Calculated properties

When ordered In0.25Ga0.75Se0.75S0.25 (space group P3m1, #156) is calculated with r2SCAN+D3(BJ), the m_e* is 0.18 m₀.
When B3N2P (space group Imm2, #44) is calculated with PBEsol0, the theoretical smallest valence-to-conduction band gap at the same k-point is 2.291 eV.
We ran r²SCAN on NiZnN2Cl2 (space group Amm2, #38) and found that its theoretical energy gap is 0.00 eV.
We ran GGA-PBE on In3P2Sb (space group Imm2, #44) (remark: without LO-TO splitting) and found that its highest phonon wavenumber at q = 0 (without LO–TO splitting) is 301 1/cm. In the lab, In3P2Sb (alloy, F-43m) shows a highest zone-centre phonon of 295 cm⁻¹ (film, room-temperature Raman scattering).
We ran rev-vdW-DF2 on W2SSe2Te (space group Cm) (+3.6% shear strain between [001] and [010]) and found that its strain energy per atom is 6.280 meV per atom and its tangential stress is 2.619 GPa.
We ran PET-OMat-S (machine-learned potential) on Hf2TiVN4 (space group P4mm) and found that its wavenumber of the lowest-lying optical phonon at the Brillouin zone centre (negative if imaginary) is 104.6 1/cm.
We ran HSE on a sheet of ZrSnS4 and found that its theoretical energy gap is 1.09 eV.
We ran PBE+U on KVW2O9 (space group Cmmm, #65) and found that its V/N is 14.0 Å³ per atom.
We ran GGA-PBE on TaNbCN (space group Pmm2, #25) and found that its DOS near E_F (about ±0.2 eV) is 0.551 states/eV per atom and its average v_F is 3.659 10⁵ m/s.
We ran GGA-PBEsol on SiNiGe (space group P6_3/mmc, #194) and found that its theoretical energy gap is 0.00 eV.
When SnPbGe2 (space group Pmn2_1, #31) ((001) in-plane biaxial strain of -1%) is calculated with PET-OMat-S (machine-learned potential), the strain energy per atom is 1.179 meV per atom and the mean in-plane stress (negative in compression) is -0.594 GPa.
We ran r²SCAN on ordered IrNiGe0.75Si1.25 (space group Pm, #6) and found that its DOS near E_F (about ±0.4 eV) is 0.307 states/eV per atom.
We ran GGA-PBEsol on Mn2Fe2PdNi11 (space group Amm2) (+1% biaxial strain in the (100) plane) and found that its magnetic moment per atom is 1.21 μ_B/atom.
We ran GGA-PBE on Cr2Nb4C3 (space group P-3m1, #164) (at the lattice parameters of Ta2Nb4C3) (remark: doubtful) and found that its DOS near E_F (about ±0.2 eV) is 0.733 states/eV per atom.
When Al6Se7 (space group P2_1/m, #11) is calculated with GGA-PBE, the V/N is 21.7 Å³ per atom.
When SrCu2As2 (space group P-3m1) is calculated with GGA-PBEsol, the V/N is 20.1 Å³ per atom.
We ran GGA-PBEsol on LiNa2CuSe2 (space group P-6m2, #187) ((0001) in-plane biaxial strain of +1%) and found that its wavenumber of the lowest-lying optical phonon at the Brillouin zone centre (negative if imaginary) is 65.56 1/cm.
When NiAs-type NiTe ((0001) in-plane biaxial strain of -1%) is calculated with LDA, the V/N is 17.5 Å³ per atom. Measurements on unstrained NiTe (P63/mmc) find a volume of 18.15 Å³/atom (diffraction).
We ran GGA-PBE on Ga (space group Im-3m) (remark: doubtful) and found that its energy difference ΔE with respect to the Cmce phase is 19.52 meV per atom.
When WPN3 (space group Amm2, #38) is calculated with GGA-PBE (remark: doubtful), the DOS near E_F (about ±0.2 eV) is 0.100 states/eV per atom.
We ran LDA on InS (space group C2/m, #12) and found that its incompressibility is 41 GPa.
When SnSi7C8 (space group Pm) (+1.5% biaxial strain in the (001) plane, other dimensions held) is calculated with GGA-PBE, the reciprocal of the direction-averaged inverse hole effective mass is 0.667 m₀, the strain energy per atom is 7.971 meV per atom and the mean in-plane stress (negative in compression) is 7.481 GPa.
We ran PBE+U on GdZrCo12P7 (space group P-6, #174) and found that its magnetic moment per atom is 0.08 μ_B/atom.
We ran GGA-PBE on LiAlSn2P4 (space group I-4, #82) and found that its V/N is 23.5 Å³ per atom.
When Ba3HfZr2O9 (space group Cmmm, #65) ((001) in-plane biaxial strain of -3%) is calculated with GGA-PBE, the theoretical energy gap is 3.22 eV.
We ran LAK on Ag3In2Sn (space group P4/mmm) (+2.25% uniaxial strain along [100]) and found that its DOS near E_F (about ±0.2 eV) is 0.339 states/eV per atom.
When ordered Zr0.25Ti0.75Si0.75Ge0.25 (space group Pm, #6) ((001) in-plane biaxial strain of -3%) is calculated with PET-OMat-S (machine-learned potential), the V/N is 15.5 Å³ per atom.
When inverse perovskite Ti3InC is calculated with MACE-MPA-0 (machine-learned potential), the heat of formation is -0.55 eV per atom.
When NaScO2 (space group I4_1/amd, #141) (at a pressure of 6 GPa) is calculated with GGA-PBEsol, the wavenumber of the lowest-lying optical phonon at the Brillouin zone centre (negative if imaginary) is 152.1 1/cm, the average ε_∞ is 4.240, the n_avg (long-wavelength limit, mean over directions) is 2.059 and the extraordinary minus ordinary refractive index is 0.004.
When Ag2PdSn (space group P3m1, #156) is calculated with r²SCAN, the heat of formation is -0.01 eV per atom.
We ran GGA-PBEsol on Al5P2As3 (space group R3m) and found that its reciprocal of the direction-averaged inverse hole effective mass is 0.284 m₀.
We ran MACE-MPA-0 (machine-learned potential) on MgB2 (space group P6/mmm, #191) (at the lattice parameters of AlB2) and found that its wavenumber of the lowest-lying optical phonon at the Brillouin zone centre (negative if imaginary) is 422.9 1/cm.